{"formula": "CdAs2O6", "sg": "P-31m", "xc": "HSE06", "calculated smallest direct gap [eV]": 4.607}
{"formula": "ZrPdTe4", "sg": "P-3m1", "xc": "PBEsol", "energy of formation [eV per atom]": -0.60}
{"formula": "chalcopyrite CuInSe₂", "sg": "I-42d", "observed": "a = 5.785, c = 11.57 Å (chalcopyrite, 298 K), density = 5.75 g/cm³", "xc": "r²SCAN", "lattice constant a [Å]": 5.803, "lattice constant c [Å]": 11.67, "density [g/cm³]": 5.683, "mean distance to the nearest neighbour [Å]": 2.472, "shortest distance from Cu to another atom [Å]": 2.422}
{"formula": "In3GaAl2N6", "sg": "P3m1", "case": "+2.4% biaxial strain in the (0001) plane", "xc": "PET-OMAD-S (machine-learned potential)", "remark": "without LO-TO splitting", "top optical phonon [cm⁻¹]": 747}
{"formula": "ordered Hg₀.₅Zn₀.₅S", "sg": "Pna2₁", "xc": "r2SCAN+D4", "remark": "doubtful: it includes the strain energy of another functional's geometry", "energy of formation [eV per atom]": -0.65}
{"formula": "Br₆Cs₂GaNa", "sg": "Fm-3m", "xc": "r²SCAN", "remark": "without LO-TO splitting", "top optical phonon [cm⁻¹]": 179}
{"formula": "FrLuTe₂", "sg": "P6₃/mmc", "xc": "SCAN", "volume [Å³ per atom]": 38.8}
{"formula": "ordered In₀.₂₅Ga₀.₂₅Al₀.₅P₀.₅Sb₀.₅", "sg": "P2", "case": "+2.4% biaxial strain in the (001) plane", "xc": "TASK", "calculated smallest direct gap [eV]": 1.072}
{"formula": "Cu₅FePt₂", "sg": "I4/mmm", "xc": "BEEF-vdW", "remark": "not the ground state", "energy of formation [eV per atom]": -0.09}
{"formula": "ordered Mg₀.₅Hg₀.₂₅Zn₀.₂₅S", "sg": "P3m1", "xc": "r²SCAN", "remark": "without LO-TO splitting", "top optical phonon [cm⁻¹]": 385}
{"formula": "PbSiSn₂", "sg": "P3m1", "case": "at 1.5 GPa", "xc": "LDA", "volume [Å³ per atom]": 29.3}
{"formula": "Fe₂MnNi", "sg": "P4/mmm", "case": "at 2.5 GPa", "xc": "HSEsol", "density of states within about 0.2 eV of the Fermi level [states/eV per atom]": 0.364, "spin polarisation near the Fermi level [%]": -47.19, "largest spin moment on one atom [μB]": 3.913}
{"formula": "AgPtNiZn", "sg": "I-4m2", "xc": "LDA (VWN)", "density of states within about 0.2 eV of the Fermi level [states/eV per atom]": 0.608, "mean Fermi velocity [10⁵ m/s]": 4.939}
{"formula": "Bi₂O₂Te", "sg": "I4/mmm", "xc": "PET-MAD-S 1.6 (machine-learned potential)", "remark": "without LO-TO splitting", "top optical phonon [cm⁻¹]": 394}
{"formula": "C₃S₂SeY₆", "sg": "C2/m", "xc": "r²SCAN", "volume [Å³ per atom]": 19.4}
{"formula": "Ag₂S₄SnZn", "sg": "I-42m", "case": "+0.5% biaxial strain in the (001) plane", "xc": "r²SCAN", "energy relative to the unstrained cell [meV/atom]": 0.210, "mean in-plane stress, positive in tension [GPa]": 0.293}
{"formula": "AuF3", "sg": "R-3m", "xc": "LDA", "highest zone-centre vibration of the computed cell [cm⁻¹]": 577.9}
{"formula": "GaO₂SeY", "sg": "P4mm", "xc": "r²SCAN", "mean electronic relative permittivity": 5.042, "long-wavelength refractive index (mean over directions)": 2.245}
{"formula": "HfN₃NbZr", "sg": "P3m1", "xc": "HSE06", "energy of formation [eV per atom]": -1.56}
{"formula": "ordered In₀.₄Ga₀.₄Al₀.₂P", "sg": "Imm2", "xc": "PBEsol", "energy of formation [eV per atom]": -0.34}
{"formula": "ZrZnAl2", "sg": "P4/mmm", "xc": "SCAN+rVV10", "volume [Å³ per atom]": 16.5}
{"formula": "Mg₃N₂", "sg": "R-3c", "xc": "MACE-MPA-0+D3(BJ) (machine-learned potential)", "volume [Å³ per atom]": 11.7}
{"formula": "ordered Mg₀.₅Cd₀.₂₅Zn₀.₂₅S", "sg": "R3m", "xc": "PBEsol+D3(BJ)", "hole mass (harmonic mean over directions) [m_e]": 0.552}
{"formula": "ordered Mg₀.₅Hg₀.₅Te", "sg": "P3m1", "case": "at 2 GPa", "xc": "HSE06", "calculated smallest direct gap [eV]": 1.139}
{"formula": "In2Ga2AsSb3", "sg": "Pmm2", "case": "+1% biaxial strain in the (100) plane", "xc": "r²SCAN", "energy relative to the unstrained cell [meV/atom]": 2.006, "mean in-plane stress, positive in tension [GPa]": 1.049}
{"formula": "CdZn3O4", "sg": "P-4m2", "case": "+1% uniaxial strain along [001]", "xc": "MACE-MPA-0 (machine-learned potential)", "lowest optical phonon at the zone centre (negative if imaginary) [cm⁻¹]": 65.92}
{"formula": "Ba3V2O8", "sg": "R-3m", "case": "-1% biaxial strain in the (0001) plane", "observed": "unstrained Ba3V2O8 (R-3m): volume = 15.70 Å³/atom (diffraction)", "xc": "r2SCAN+SOC", "volume [Å³ per atom]": 15.7}
{"formula": "MgCd2Zn2Se5", "sg": "Imm2", "xc": "PBEsol", "bulk modulus [GPa]": 56}
{"formula": "AgAu₂Cu₂", "sg": "C2/c", "xc": "r2SCAN+SOC", "calculated band gap [eV]": 0.00}
{"formula": "Ca₂P₂SSr₂", "sg": "I4/mmm", "xc": "PBEsol", "mean electron mass [electron masses]": 0.33}
{"formula": "Ag₃Hg₂", "sg": "C2/m", "xc": "r²SCAN", "lowest optical phonon at the zone centre (negative if imaginary) [cm⁻¹]": 57.67}
{"formula": "ScCoAl5", "sg": "P4/mmm", "xc": "AM05", "volume [Å³ per atom]": 15.8}